SiO2 (silica) [C2, no. 5], +1.5% biaxial strain in the (001) plane / PET-OMat-S+D3(BJ) (machine-learned potential) / mean atomic volume 17.5 Å³ per atom [measured: unstrained SiO2 (P3121): volume = 12.58 Å³/atom (diffraction)]
Ag2PtO2 [R-3m, no. 166] / RPBE / mean atomic volume 17.3 Å³ per atom
GeSi2O6 [C2, no. 5], +0.8% uniaxial strain along [001] / PBEsol / mean atomic volume 13.1 Å³ per atom
FeNiB [Fmmm, no. 69], +1.5% uniaxial strain along [001] / MACE-MPA-0 (machine-learned potential) / mean atomic volume 9.0 Å³ per atom
Cd5HgTe6 [P3m1, no. 156] / MACE-MPA-0 (machine-learned potential) / mean atomic volume 36.9 Å³ per atom
LiCrNbO4 [Imma, no. 74] / revPBE / mean atomic volume 11.3 Å³ per atom
B2 PdMn [Pm-3m, no. 221] / PBE / mean atomic volume 15.0 Å³ per atom [measured: volume = 15.63 Å³/atom (diffraction)]
Hg4Zn2Se3Te3 [Pm], +2% biaxial strain in the (100) plane / Stillinger-Weber (force field) / mean atomic volume 29.4 Å³ per atom
Pb4SnSeTe4 [R3m] / PBEsol / mean atomic volume 31.9 Å³ per atom
MgZnHf2O6 [R3, no. 146] / LDA / mean atomic volume 11.1 Å³ per atom
α-germanium selenide / rev-vdW-DF2 / mean atomic volume 23.4 Å³ per atom [measured: volume = 22.91 Å³/atom (diffraction)]
Cs2IrCl6 (cesium hexachloroiridate(IV)) [Fm-3m, no. 225] / SevenNet-l3i5 (machine-learned potential) / mean atomic volume 32.3 Å³ per atom
KCl (potassium chloride), at 3 GPa / r2SCAN+D3(BJ) / mean atomic volume 27.2 Å³ per atom [measured: KCl (Fm-3m) at ambient pressure: volume = 30.94 Å³/atom (diffraction)]
InGaAl2Sb4 [P3m1, no. 156], -2% biaxial strain in the (0001) plane / PET-MAD-S 1.6 (machine-learned potential) / mean atomic volume 29.8 Å³ per atom
purple gold (AuAl2), +1% uniaxial strain along [111] / r2SCAN / mean atomic volume 18.2 Å³ per atom [measured: unstrained AuAl2 (Fm-3m): volume = 18.00 Å³/atom (diffraction)]
ordered W0.5Mo0.5 [R3, no. 146] / PBE / mean atomic volume 16.2 Å³ per atom
NbFeSb [F-43m] / PBEsol / mean atomic volume 17.0 Å³ per atom
In3Al4P3As4 [R3m, no. 160], +0.8% uniaxial strain along [0001] / PET-OMat-S (machine-learned potential) / mean atomic volume 24.8 Å³ per atom
ordered WS0.25Se1.75 [Pm, no. 6], +0.5% biaxial strain in the (001) plane / PET-OMAD-S+D3(BJ) (machine-learned potential) / mean atomic volume 18.7 Å³ per atom
HfSiO4 (hafnium silicate) [F-43m, no. 216] / r2SCAN / mean atomic volume 22.8 Å³ per atom [measured: HfSiO4 (I41/amd): volume = 10.73 Å³/atom (diffraction)]
PbRuO3 [Pm-3m, no. 221] / PBEsol / mean atomic volume 12.1 Å³ per atom
HfNbAs4 [Cm, no. 8] / PBEsol / mean atomic volume 18.4 Å³ per atom
LiBiBr4 [R-3m, no. 166] / rVV10 / mean atomic volume 28.6 Å³ per atom
Sn6S [P-31c, no. 163] / rev-vdW-DF2 / mean atomic volume 26.3 Å³ per atom
In2Al4NSb5 [P3m1], at 3 GPa / MACE-MPA-0 (machine-learned potential) / mean atomic volume 27.1 Å³ per atom
zinc-blende cadmium sulfide, -1.5% biaxial strain in the (110) plane / PBEsol / mean atomic volume 24.4 Å³ per atom [measured: unstrained CdS (F-43m): volume = 24.81 Å³/atom (diffraction)]
CoAl (cobalt aluminide) [P63/mmc, no. 194], no spin / LDA / mean atomic volume 11.4 Å³ per atom
ordered Si0.5Ge0.5 [Pmna, no. 53], -3% biaxial strain in the (001) plane / LDA / mean atomic volume 20.3 Å³ per atom
Y3Sc2GaN6 [P3m1, no. 156] / PET-OMAD-S (machine-learned potential) / mean atomic volume 12.4 Å³ per atom
Pb6O [P-31c] / MACE-MPA-0 (machine-learned potential) / mean atomic volume 27.8 Å³ per atom
Mo2STe3 [P3m1] / optB88-vdW / mean atomic volume 24.5 Å³ per atom
B2NAs [Pmm2, no. 25] / GFN1-xTB (tight binding) (remark: doubtful: it relaxed to a cell whose proportions differ from the given one's by over 8%) / mean atomic volume 11.6 Å³ per atom